Computed values

Calculations on monoclinic zirconium titanium selenide Zr$_2$TiSe$_6$ in C2/m with rev-vdW-DF2 yield a formation energy of -1.3 eV/atom.
With LDA, we obtain for monoclinic barium strontium silver selenide BaSrAg$_2$Se$_3$ in Cm (remark: doubtful: it includes the strain energy of another functional's geometry) a formation energy of -1.2 eV/atom.
Calculations on orthorhombic magnesium scandium tungsten oxide MgScWO$_4$ in Imma with GGA-PBEsol yield a formation energy of -2.5 eV/atom.
Calculations on rhombohedral niobium aluminum carbide Nb$_2$AlC in R$\bar{3}$m (ε$_{biax}$ = +3% in the (0001) plane, all other strains zero) with r2SCAN+D3(BJ) yield a density of states within about 0.2 eV of the Fermi level of 0.524 states/eV per atom, a mean Fermi velocity of 4.388 10⁵ m/s, an energy relative to the unstrained cell of 31.56 meV/atom and a mean in-plane stress, positive in tension of 10.98 GPa.
Calculations on Zn5S2Te3 in I-4m2 with GGA-PBEsol yield a mean electron effective mass of 0.10 m_e.
Calculations on tetragonal copper mercury gallium selenide CuHg$_2$GaSe$_4$ in I$\bar{4}$ with r²SCAN yield a lattice constant a of 5.928 Å, a lattice constant c of 11.55 Å, a density of 6.956 g/cm³, a mean distance to the nearest neighbour of 2.478 Å, a shortest distance from Ga to its first shell of neighbours of 2.434 Å and a longest distance from Ga to its first shell of neighbours of 2.434 Å.
Calculations on LaInAl3 in I4mm with HSE yield a formation energy of -0.4 eV/atom.
Calculations on cubic calcium tin oxide Ca$_6$SnO$_8$ in Fm$\bar{3}$m (under an applied pressure of 4.5 GPa) with mTASK yield a computed band gap of 5.8 eV.
Calculations on rhombohedral lanthanum nickel silicide LaNiSi$_2$ in R3m with r²SCAN yield a resistivity from phonons at 300 K (in the basal plane) of 32.48 μΩ cm, a resistivity from phonons at 300 K (along c) of 43.63 μΩ cm, an electron-phonon coupling constant λ of 0.416 and an electrons' mean free path at 300 K of 5.342 nm.
In the lab, LaGaO3 (Pnma) shows a volume of 11.78 Å³/atom (diffraction). Calculations on hexagonal LaGaO$_3$ (lanthanum gallate) in P6$_3$/mmc with LDA yield a volume of 14 Å³/atom.
With r²SCAN, we obtain for La5ScRh2Zn4 in I4mm a formation energy of -0.4 eV/atom.
Calculations on rhombohedral Ba$_4$N$_2$HBr in R$\bar{3}$m with HSE yield a computed smallest direct gap of 2.055 eV.
With GGA-PBEsol, we obtain for tetragonal Ca$_4$La$_4$IrRu intermetallic in I4/mmm ((001) in-plane biaxial strain of +0.5%) (remark: without LO-TO splitting) a highest zone-center phonon frequency of 217 cm-1.
Calculations on trigonal BaMgAg$_2$Al$_2$ intermetallic in P$\bar{3}$m1 with r²SCAN yield a density of 4.957 g/cm³, a mean distance to the nearest neighbour of 2.860 Å, a lattice constant a of 4.562 Å, a lattice constant c of 8.014 Å and a mean distance from the Ag site to its 7 nearest neighbours of 2.793 Å.
Calculations on tetragonal LiMgBN$_2$ in I$\bar{4}$m2 with BLYP yield a mean electronic relative permittivity of 3.055, a long-wavelength refractive index (mean over directions) of 1.748 and a birefringence (extraordinary less ordinary index) of 0.253.
Calculations on rock salt zinc oxide in Fm$\bar{3}$m with r2SCAN+D3(BJ) yield a highest zone-centre vibration of the computed cell of 506.5 cm⁻¹.
Calculations on cubic RhZnCu$_4$ intermetallic in F$\bar{4}$3m with LAK yield a formation energy of 0.0 eV/atom.
With HSE, we obtain for SrCa3Au4P4 in C2/m an energy of mixing from SrAuP and CaAuP in the P63/mmc structure of 4.355 meV/atom.
Calculations on hexagonal V$_4$GePN$_2$ in P$\bar{6}$m2 with WC yield a formation energy of -1.0 eV/atom.
When unstrained BaO (Fm-3m) is measured, the highest zone-centre phonon is 146 cm⁻¹ (infrared TO mode). With PET-OMat-S (machine-learned potential), we obtain for rock salt barium oxide ((001) in-plane biaxial strain of -1%) (remark: without LO-TO splitting) a highest zone-center phonon frequency of 120 cm-1.
With vdW-DF-C09, we obtain for rhombohedral lithium silver chloride Li$_4$AgCl$_5$ in R3m a volume of 22 Å³/atom.
With SCAN+rVV10, we obtain for orthorhombic Al$_3$GaC$_2$O$_2$ in Fmm2 (uniaxial strain ∥ [010]: +0.8%) a volume of 11 Å³/atom.
Calculations on Mg2Hg2ZnS5 in R3m (-2.25% biaxial strain in the (11-20) plane) with r²SCAN yield an energy relative to the unstrained cell of 6.861 meV/atom and a mean in-plane stress, positive in tension of -2.059 GPa.
With sX-LDA, we obtain for tetragonal NiIn$_2$ intermetallic in I4/mcm a computed band gap of 0.0 eV.